When ordered Rh3As0.5P1.5 (space group No. 42) is calculated with r2SCAN meta-GGA, the volume is 14.2 Å³/atom.

We ran HSE06+D3(BJ) on AsP (space group No. 164) (at 4 GPa) and found that its volume is 18.0 Å³/atom.

We ran r2SCAN meta-GGA on AuNiSb (space group F-43m) and found that its volume is 18.3 Å³/atom.

When Cd2Zn2STe3 (space group Pm) is calculated with PET-OMat-S (machine-learned potential), the volume is 30.3 Å³/atom.

We ran PET-OMat-S (machine-learned potential) on AgInSiTe4 (space group No. 82) and found that its volume is 33.3 Å³/atom.

When AgIn5 (space group No. 123) is calculated with DFT-LDA, the volume is 23.0 Å³/atom.

We ran PET-MAD-S 1.6 (machine-learned potential) on Sc4La3BiO12 (space group No. 1) (+2% biaxial strain in the (001) plane) and found that its volume is 13.8 Å³/atom.

We ran PBEsol+D3(BJ) on AlN (space group P42/mnm) (+1.5% uniaxial strain along [110]) and found that its volume is 10.9 Å³/atom. When unstrained AlN (P63mc) is measured, the volume is 10.43 Å³/atom (diffraction).

When In6GaAs3Sb4 (space group No. 8) (at 4 GPa) is calculated with SOGGA, the volume is 28.4 Å³/atom.

When Pt3TeS5 (space group No. 8) (-3% uniaxial strain along [010]) is calculated with BEEF-vdW, the volume is 22.5 Å³/atom.

We ran rev-vdW-DF2 on SrCuTeF (space group P4/nmm) (-1.2% uniaxial strain along [100]) and found that its volume is 20.8 Å³/atom.

We ran HISS on Pt3Tl (space group No. 221) and found that its volume is 16.4 Å³/atom.

We ran PET-OMAD-S (machine-learned potential) on BaSr2Ga (space group P4mm) and found that its volume is 41.2 Å³/atom.

When Sc4RuAg3 (space group No. 123) is calculated with HSE06 hybrid DFT, the volume is 19.1 Å³/atom.

We ran PET-OMat-S (machine-learned potential) on RbKCaSnO4 (space group P2/m) (-3% biaxial strain in the (001) plane) and found that its volume is 15.2 Å³/atom.

We ran PET-OMat-S (machine-learned potential) on Mg3Y3CuSi2 (space group No. 189) and found that its volume is 21.3 Å³/atom.

When FeI4 (space group No. 65) is calculated with DFT-LDA, the volume is 28.6 Å³/atom.

We ran DFT-LDA on Na3AuI2 (space group I4/mmm) and found that its volume is 28.6 Å³/atom.

When AlNi2Cu3 (space group No. 191) is calculated with HSE12s, the volume is 12.8 Å³/atom.

When HfCu2 (space group No. 191) (+0.75% biaxial strain in the (0001) plane) is calculated with r2SCAN+SOC, the volume is 14.9 Å³/atom.

When ZrNbSn (space group No. 139) (+1% biaxial strain in the (110) plane) is calculated with r2SCAN+D3(BJ)-ATM, the volume is 21.4 Å³/atom.

We ran PBEsol+D3 on h-MgO (space group No. 194) and found that its volume is 10.9 Å³/atom. In the lab, MgO (Fm-3m) shows a volume of 9.35 Å³/atom (300 K, diffraction).

When As2Se3 (space group No. 164) is calculated with HSE06+D3, the volume is 23.2 Å³/atom. Experimentally, As2Se3 (P21/c) has a volume of 25.62 Å³/atom (diffraction).

We ran PET-OMAD-S (machine-learned potential) on HgZn2Te3 (space group No. 156) and found that its volume is 30.1 Å³/atom.

When AgRh2Si (space group P4/mmm) is calculated with rSCAN, the volume is 14.2 Å³/atom.

We ran Stillinger-Weber (force field) on 4H-ZnS (-1% uniaxial strain along [0001]) and found that its volume is 19.7 Å³/atom. Experiment gives unstrained ZnS (4-layer polytype, P63mc) a volume of 19.81 Å³/atom (diffraction).

We ran DFT (PBEsol) on Zn2GeO4 (space group No. 122) and found that its volume is 12.0 Å³/atom. In the lab, Zn2GeO4 (R-3) shows a volume of 13.41 Å³/atom (diffraction).

We ran optPBE-vdW on YAu2Si2 (space group I4/mmm) and found that its volume is 18.9 Å³/atom.

We ran r2SCAN meta-GGA on In2Ga2P2SbAs (space group No. 3) and found that its volume is 25.7 Å³/atom.

We ran r2SCAN meta-GGA on Ba2BiSbO5 (space group No. 4) and found that its volume is 18.3 Å³/atom.

When In4N2PSb (space group No. 156) (-1% biaxial strain in the (0001) plane) is calculated with r2SCAN meta-GGA, the volume is 21.8 Å³/atom.

We ran vdW-DF2 on Ba2PtCuSb2 (space group Amm2) and found that its volume is 32.7 Å³/atom.